Calculated properties

Compound  Space group  Case  Functional  Result  experimental value
GaN(10-10)  -  5.5 Å thick  PBEsol+D3  conduction band minimum below the vacuum level 4.2 eV  electron affinity 4.06 eV ((10-10) face, scanning tunnelling spectroscopy in vacuum)
B4N3P  R-3m, no. 166  two-dimensional structure, 2-layer slab  LDA  calculated direct band gap 3.014 eV  -